Simulation summary

compound, space group, system, functional, remark, calculated band gap [eV], observed
Ca8Sr4Ba, "C2/m, monoclinic", "(110) slab, 5.2 Å slab", HSE06 hybrid DFT, -, 0.0, -
Tl2LaAcTe4, "P2/m, monoclinic", -, DD-PBE0, -, 1.7, -
BiCuSr, "R3m, rhombohedral", "(11-20) slab, 4.6 Å slab", r²SCAN+SOC, -, 0.3, -
Cu4NiPt4, -, "(001) slab, slab thickness of about 7 Å, indexed in the ordered cell, Cu atoms nearest the surface replaced with Au", optPBE-vdW, -, 0.0, -
Au2Sr5O8, "I4/mmm, tetragonal", -, M06, -, 3.9, -
WNb2HfC4, "Cm, monoclinic", -, rVV10, -, 0.0, -
Ni10V2AsP, "I4/mmm, tetragonal", -, HSE12, -, 0.0, -
Fe3MoSi2, "P4/mmm, tetragonal", -, r2SCAN meta-GGA, -, 0.0, -
LiNaBa2Te2F2, "P-4m2, tetragonal", -, r2SCAN meta-GGA, -, 3.2, -
TaBa2S2Se2, "I4/mmm, tetragonal", "(100) slab, 11.9 Å slab", r²SCAN+rVV10, -, 0.0, -
Au3AgCu2, P4/mmm, "(110) surface, 8.0 Å film", r²SCAN+SOC, -, 0.0, -
Hf3TaSe8, P2/m, "sheet, 2 layers", rev-vdW-DF2, -, 0.0, -
Ba4AsP, P4/mmm, -, r2SCAN meta-GGA, -, 0.0, -
Sc2AsTe, "R-3m, rhombohedral", -, GGA-PBEsol, -, 0.0, -
Cd2Pb2S3Te, "Cm, monoclinic", "(010) slab, 4.1 Å slab", HSEsol+SOC, "doubtful: the cells may differ in a second way, such as a distortion that only some of them made, so their differences needn't come from the stated change", 2.6, -
Ag2SrSbAs, "P4/nmm, tetragonal", "(100) slab, 6.9 Å slab", HSE06 hybrid DFT, -, 0.0, -
Zn5MgO6, "C2/m, monoclinic", -, HSE06 hybrid DFT, -, 3.1, -
Ru2WSi, "P4/mmm, tetragonal", "(110) slab, 8.1 Å slab", HSEsol+SOC, -, 0.0, -
barite-type SrSO4, -, -, HSE06 hybrid DFT, -, 8.0, -
MgS, "P42/mnm, tetragonal", "(001) slab, 10.2 Å slab", HSE06 hybrid DFT, -, 4.2, -
Sc2MgSe, "R-3m, rhombohedral", "(11-20) slab, 9.0 Å slab", HSE06 hybrid DFT, -, 0.0, -
Ag4Al3GaSe8, P1, -, HSE06 hybrid DFT, -, 2.2, -
HfNbAg, P4/nmm, "(100) surface, 8.5 Å film", r2SCAN meta-GGA, -, 0.0, -
WSSe, Pmma, "sheet, 2 layers", TASK, -, 1.6, "WSSe (P3m1): optical gap = 1.89 eV (film, 1 layer, 4 K, reflectance contrast and photoluminescence)"